DFT results

## rock-salt YSe [Fm-3m]
PET-OMat-S (machine-learned potential) results
mean atomic volume: 24.0 Å³/atom
experimental value: volume = 23.76 Å³/atom (diffraction)

## C8H24In2N2 [No. 14]
r2SCAN+D4 results
mean atomic volume: 9.7 Å³/atom

## Al3GaMn [No. 74], spins antiparallel between neighbouring (110) planes
DFT (r2SCAN) results
mean atomic volume: 15.8 Å³/atom

## ZrSPo [Pnma]
DFT-LDA results
mean atomic volume: 25.9 Å³/atom

## CuAu7 [No. 69]
r2SCAN+rVV10 results
mean atomic volume: 16.6 Å³/atom

## stibnite Sb2S3 [No. 62]
SevenNet-0+D3(BJ) (machine-learned potential) results
mean atomic volume: 22.7 Å³/atom
experimental value: volume = 24.25 Å³/atom (173 K, diffraction)

## CdAl2Co4Mn [No. 47]
hybrid DFT (HSE06) results
remark: doubtful: the cell isn't fully relaxed
mean atomic volume: 14.1 Å³/atom

## WNbNaO6 [No. 113], (001)-plane biaxial strain: -1%
DFT (PBEsol) results
mean atomic volume: 12.3 Å³/atom

## BaCu2O2 [I41/amd], +2% uniaxial strain along [001]
rigid-ion Morse (force field) results
remark: doubtful: it relaxed to a cell whose proportions differ from the given one's by over 8%
mean atomic volume: 16.1 Å³/atom
experimental value: unstrained BaCu2O2 (I41/amd): volume = 16.48 Å³/atom (diffraction)

## SnTe2 [P63mc]
r2SCAN+rVV10 results
mean atomic volume: 31.9 Å³/atom

## InAlAsSb [Pmmn]
N12 results
mean atomic volume: 21.6 Å³/atom

## U3Si2C2 [I4/mmm]
DFT (PBEsol) results
mean atomic volume: 15.3 Å³/atom

## AuZnRbTe2 [No. 67], (010)-plane biaxial strain: +2.4%
DFT (r2SCAN) results
mean atomic volume: 34.6 Å³/atom

## Y2C3N6 [No. 12], uniaxial strain ε = +2% along [010]
DFT (PBEsol) results
mean atomic volume: 12.6 Å³/atom

## Sc2SbPO6 [No. 160]
SevenNet-0 (machine-learned potential) results
mean atomic volume: 15.0 Å³/atom

## brookite TiO2 [No. 61]
PET-OMAD-S (machine-learned potential) results
mean atomic volume: 10.6 Å³/atom
experimental value: volume = 10.72 Å³/atom (diffraction)

## Ca4Se3 [No. 166], (11-20)-plane biaxial strain: +1.5%
PET-OMAD-S (machine-learned potential) results
mean atomic volume: 28.7 Å³/atom

## CsO2I [No. 15]
MACE-MPA-0 (machine-learned potential) results
mean atomic volume: 25.4 Å³/atom

## W5Nb2Ta [No. 65]
DFT (PBEsol) results
mean atomic volume: 16.3 Å³/atom

## CuCo3Mo3 [No. 160]
DFT (PBEsol) results
mean atomic volume: 12.8 Å³/atom

## Al2CdZnCu4Te8 [No. 38], (001)-plane biaxial strain: +0.5%
SevenNet-0 (machine-learned potential) results
mean atomic volume: 28.7 Å³/atom

## CoPt2W [No. 63]
DFT (PBEsol) results
mean atomic volume: 13.9 Å³/atom

## ordered In0.4Al0.6N [No. 12], (001)-plane biaxial strain: -1%
DFT (PBEsol) results
mean atomic volume: 10.0 Å³/atom

## C14H12N2S4 [P-1]
rVV10 results
mean atomic volume: 11.0 Å³/atom

## CoMoNb [No. 8], Cm-ordered
DFT (PBEsol) results
mean atomic volume: 14.4 Å³/atom

## AlGaSc2N4 [No. 82], uniaxial strain ε = -1.5% along [110]
DFT (r2SCAN) results
mean atomic volume: 12.5 Å³/atom

## Al4CuIr3 [No. 139], I4/mmm atomic arrangement with 42% mixed pairs
DFT (PBEsol) results
mean atomic volume: 13.3 Å³/atom

## C4H8CuN2O4 [No. 14], P = 4 GPa
PET-OMat-S+D3(BJ) (machine-learned potential) results
mean atomic volume: 7.2 Å³/atom
experimental value: C4H8CuN2O4 (P21/c) at ambient pressure: volume = 8.43 Å³/atom (298 K, diffraction)

## α-Al4SiC4, uniaxial strain ε = -1% along [0001]
SevenNet-l3i5 (machine-learned potential) results
mean atomic volume: 11.4 Å³/atom
experimental value: unstrained Al4SiC4 (P63mc): volume = 11.20 Å³/atom (298 K, diffraction)

## GaPdTa6 [No. 200]
DFT (PBEsol) results
mean atomic volume: 16.9 Å³/atom

## cubic TaBiBa2O6 [No. 225], P = 2.5 GPa
DFT (PBEsol) results
mean atomic volume: 15.5 Å³/atom

## Pb4SiGe3 [R3m]
DFT (PBEsol) results
mean atomic volume: 29.3 Å³/atom